gadolinium vanadate (I4₁/amd)
functional: HSE06+D3
elastic constant C33: 329 GPa
elastic constant C44: 47.6 GPa
elastic constant C66: 13.6 GPa

geikielite (magnesium metatitanate) (R3̄)
functional: r2SCAN0
remark: the highest polar mode's
TO phonon at Γ: 744 cm⁻¹

aluminum oxide chloride (Pmmn)
functional: SCAN
lattice constant a: 3.140 Å
lattice constant b: 3.614 Å
lattice constant c: 7.980 Å
experiment: a = 3.61, b = 3.62, c = 7.67 Å (diffraction, on the paper's own axes)

CsCdInTe3 (C2/c)
functional: HSEsol
lattice constant a: 12.551 Å
lattice constant b: 12.551 Å
lattice constant c: 24.326 Å
cell angle β: 97.39 degrees